Computed values

According to r2SCAN meta-GGA, Ga2InN7Sc4 (space group #166) (at 4.5 GPa) has a cell parameter a of 3.144 Å, a c lattice constant of 53.22 Å, a density of 5.819 g/cm³, a nearest-neighbor distance averaged over all atoms of 2.201 Å and an average of the 6 shortest interatomic distances from the Ga site of 2.164 Å. According to r2SCAN meta-GGA, AgBaN (space group #15) (+1.2% uniaxial strain along [010]) has a cell parameter a of 15.22 Å, a unit-cell parameter b of 5.895 Å, a c lattice constant of 9.465 Å, a density of 6.277 g/cm³, a nearest-neighbor distance averaged over all atoms of 2.326 Å and a smallest first-neighbour distance of barium of 2.762 Å. At the r2SCAN meta-GGA level, PdPt5 (space group C2/m) (at 5 GPa) shows a cell parameter a of 12.05 Å, a unit-cell parameter b of 2.763 Å, a c lattice constant of 5.539 Å, a density of 20.00 g/cm³, a nearest-neighbor distance averaged over all atoms of 2.754 Å and a smallest first-neighbour distance of platinum of 2.749 Å. At the r2SCAN meta-GGA level, In3Ga2As5 (space group C2) (+1.2% biaxial strain in the (100) plane) shows a cell parameter a of 13.27 Å, a unit-cell parameter b of 6.006 Å, a c lattice constant of 9.462 Å, a density of 5.402 g/cm³, a nearest-neighbor distance averaged over all atoms of 2.526 Å and a smallest first-neighbour distance of arsenic of 2.473 Å. At the r2SCAN meta-GGA level, Ta2W5 (space group #12) (+2% biaxial strain in the (001) plane) shows a cell parameter a of 9.817 Å, a unit-cell parameter b of 4.619 Å, a c lattice constant of 5.227 Å, a density of 18.05 g/cm³, a nearest-neighbor distance averaged over all atoms of 2.750 Å and a smallest first-neighbour distance of tantalum of 2.777 Å. At the DFT (PBEsol) level, RbTe (space group #55) (+0.8% uniaxial strain along [100]) shows a cell parameter a of 5.773 Å, a unit-cell parameter b of 10.90 Å, a c lattice constant of 4.845 Å, a density of 4.640 g/cm³, a nearest-neighbor distance averaged over all atoms of 3.190 Å and a smallest first-neighbour distance of rubidium of 3.539 Å. Experiment gives RbTe (Pbam) a = 11.151, b = 5.854, c = 4.821 Å (Rietveld refinement of powder diffraction data, on the paper's own axes). At the DFT (PBEsol) level, CoFeNiV (space group #47) (at 3 GPa) (remark: doubtful) shows a cell parameter a of 3.518 Å, a unit-cell parameter b of 3.448 Å, a c lattice constant of 3.500 Å, a density of 8.776 g/cm³, a nearest-neighbor distance averaged over all atoms of 2.457 Å and an average of the 12 shortest interatomic distances from the V site of 2.467 Å. According to HSE06 hybrid DFT, CuFeBr2I2 (space group P1) (-1% biaxial strain in the (010) plane) has a cell parameter a of 6.247 Å, a unit-cell parameter b of 6.366 Å, a c lattice constant of 6.880 Å, a density of 4.056 g/cm³, a nearest-neighbor distance averaged over all atoms of 2.448 Å and a smallest first-neighbour distance of bromine of 2.359 Å. According to r2SCAN meta-GGA, Mo3N4Ti (space group #10) (+1.5% biaxial strain in the (001) plane) has a cell parameter a of 5.007 Å, a unit-cell parameter b of 2.901 Å, a c lattice constant of 5.579 Å, a density of 8.027 g/cm³, a nearest-neighbor distance averaged over all atoms of 2.162 Å and a smallest first-neighbour distance of titanium of 2.146 Å. According to r2SCAN meta-GGA, B3CHf2 (space group #44) (-2% uniaxial strain along [010]) has a cell parameter a of 3.062 Å, a unit-cell parameter b of 7.020 Å, a c lattice constant of 5.286 Å, a density of 11.73 g/cm³, a nearest-neighbor distance averaged over all atoms of 1.982 Å and a smallest first-neighbour distance of boron of 1.698 Å. According to HSE06 hybrid DFT, Ag2Al2S3Te (space group #5) (+1.6% uniaxial strain along [001]) has a cell parameter a of 12.02 Å, a unit-cell parameter b of 5.797 Å, a c lattice constant of 6.124 Å, a density of 4.350 g/cm³, a nearest-neighbor distance averaged over all atoms of 2.384 Å and a smallest first-neighbour distance of aluminum of 2.264 Å. At the DFT (PBEsol) level, Fe6SiSn (space group #123) (spins ferromagnetic) shows a cell parameter a of 3.958 Å, a density of 8.509 g/cm³ and a nearest-neighbor distance averaged over all atoms of 2.445 Å.